DFT results

According to r2SCAN, SrPb(CO3)2 (#8) has a volume of 13.0 Å³ per atom. According to r2SCAN+rVV10, ZrNF (R-3m) has a volume of 11.7 Å³ per atom. At the r2SCAN+U level, SrNiO2 (Cmcm) shows a volume of 13.8 Å³ per atom. Experiment gives SrNiO2 (Cmcm) a volume of 14.34 Å³/atom (diffraction). According to HSE06, Li3BiF6 (#225) has a volume of 10.0 Å³ per atom.